DSH gives monoclinic potassium gold copper selenide K₂AuCuSe₂ (C2/m, no. 12) a computed band gap of 3.31 eV. r²SCAN+rVV10 predicts that monoclinic strontium zirconium lead oxide Sr₂ZrPbO₆ (Pm, no. 6) has a computed band gap of 2.16 eV. TASK predicts that orthorhombic tin silicide SnSi₇ (Pmm2, no. 25) has a computed band gap of 0.69 eV. Hartree-Fock gives orthorhombic perovskite magnesium metatitanate a volume of 9.8 A^3/atom. In experiments on MgTiO3 (R-3), the volume is 10.26 Å³/atom (diffraction).